First-principles data

Compound	Symmetry	System	Theory	Remark	Result	lab value
non-crystalline InGaZnO4 formed by cooling at 3 kelvin per picosecond	-	In atom (bonded to 6 O; 3.90 Å from the defect) at an O vacancy holding one H (charge +1; as H on metal; the missing O was bonded to 1 In, 1 Ga and 1 Zn; nearest metals In at 1.7 Å, Ga at 2.1 Å, Zn at 2.2 Å, Zn at 2.8 Å and Ga at 3.0 Å)	HSE06 on r²SCAN geometries	such values missed their lab check, which had only other elements; a learned potential made the glass	quadrupole coupling C_Q of ¹¹⁵In 171 MHz	-
In9Ni2K	P6/mmm	-	DFT (r2SCAN)	-	lattice constant a 8.739 Å; lattice constant c 4.346 Å	a = 8.791, c = 4.238 Å (293 K, diffraction)
Ge(100)-(2×1) with coadsorbed OH and H (one pair per dimer, all OH along one edge of the dimer row)	-	band of the bend of GeH bonded to three Ge (6 modes per cell) at the reacting site after the step O-H* + HfCl4 → O-HfCl3* + HCl, cell area 1.3 nm²	DFT (PBEsol)	the product may have lower forms	harmonic wavenumber (intensity-weighted mean) 516 cm-1	-
Mo	Im-3m	cleavage fracture along a (110) sheet of H_i defects, Γ_H = 3.56 nm⁻² (1 per 4 primitive 2D cells), cell charge q = 0, cleaved between atomic planes spaced by 2.23 Å	r²SCAN+rVV10 on r²SCAN geometries	not checked against measurements	change in the rigid work of separation per H atom (from the pure crystal's) -1.11 eV; peak traction (in rigid separation, estimated at r2SCAN's peak opening) 38.1 GPa; relative change in the peak traction (from the pure crystal's, estimated at r2SCAN's peak opening) -8.1 %	-
amorphous Si3N4 film surface with NH2 and NH site densities of 4.3 and 4.3 nm⁻², respectively	-	reaction N-H* + MoCl5 → N-MoCl4* + HCl at a full inhibitor layer of HCOOH (bound by HCOOH + NH2* → CHO2* + NH3; 4.3 per nm²), less one molecule per cell,, at a gas pressure of 10 Pa, in a 1.16 nm² simulation cell	transition-state theory on r²SCAN+rVV10	not checked against measurements; its edge-sharing tetrahedra may be unusually reactive; one patch of a glass that a learned potential made; the slab has a lower form; with estimated vibrations	log10 of the net rate per site in s⁻¹, ignoring competing reactions (250 °C) -0.9; log10 of the net rate per site in s⁻¹, ignoring competing reactions (400 °C) -0.8; log10 of the net rate per site in s⁻¹, ignoring competing reactions (550 °C) -0.8	-
N_O + H near the interface of amorphous HfO2 on amorphous InGaZn4O7	-	0.5 angstroms inside the InGaZn4O7 (amorphous) from interface 1	HISS	one site in one model; its depth differs with its charge; the passivant doesn't stay bonded at the defect; a nearby site is lower; a lower state of another sort isn't counted; includes a wider rearrangement of the stack; not checked against measurements	binding energy (positive if bound) relative to a free H atom (Fermi level at the VBM of amorphous InGaZn4O7) 8.43 eV; binding energy (positive if bound) relative to a free H atom (Fermi level at mid-gap of amorphous InGaZn4O7) 5.03 eV	-
bare m-HfO2(001) surface	-	ordered monolayer of the carboxylic acid C9H18O2 (R-COOH → RCOO* + H*, R = octyl, H* on a surface anion), 2-molecule cell, 2.53 molecules/nm²	BEEF-vdW on rev-vdW-DF2 geometries	this kind of calculation missed its lab check; such changes were mostly too negative; includes a rearrangement of the surface	change in work function on coating (the step in the vacuum level, with no band bending) -1.55 eV	-
Ir(acac)2* → Ir(CH3C(O)CC(CH3)O)(acac)* + H* on Ir(111)	-	acac: acetylacetonate	r²SCAN+rVV10//rev-vdW-DF2	this method puts whole depositions too far uphill	reaction energy (each species adsorbed separately) -0.83 eV	-